DFT results

Crystal	Symmetry	System	Method	Remark	Computed smallest direct gap [eV]	measured
ordered GaTe$_{0.25}$Se$_{0.75}$	P3m1, No. 156	+1.5% uniaxial strain along [11-20]	HSE06@PBE	doubtful: the step to a band edge, which was taken from another method's bands, may not hold here	0.644	-
ordered Mg$_{0.5}$Hg$_{0.5}$O	P3m1, No. 156	-	HSEsol	-	0.862	-
lead hafnium titanium oxide Pb$_2$HfTiO$_6$	Pmm2, No. 25	-3% biaxial strain in the (001) plane, other dimensions held	DFT-PBE	-	2.386	-
Cs2PtC2	P-3m1	-2.25% biaxial strain in the (10-10) plane, other dimensions held	DFT-r2SCAN	-	1.179	-
MgGeO$_2$	Amm2, No. 38	on the lattice of MgSnO2	rev-vdW-DF2	-	1.576	-
wurtzite CdTe	P6$_3$mc, No. 186	+1.6% biaxial strain in the (0001) plane, other dimensions held	DFT-PBE	-	0.746	CdTe (P63mc): band gap = 1.47 eV (film, UV-Vis absorption)
2H-SiC	P63mc	+1.6% biaxial strain in the (10-10) plane, other dimensions held	DFT-PBEsol	-	3.773	unstrained SiC (3C, F-43m): smallest direct gap = 6.0 eV (298 K)
scandium lead tantalum oxide ScPb$_2$TaO$_6$	Amm2, No. 38	-	DFT-PBE	-	2.940	-